At the PET-OMat-S+D3(BJ) (machine-learned potential) level, Br (bromine) (I-43m) shows an average volume per atom of 53.1 Å^3/atom. Experiment gives Br (Cmce) a volume of 32.57 Å³/atom (123 K, diffraction).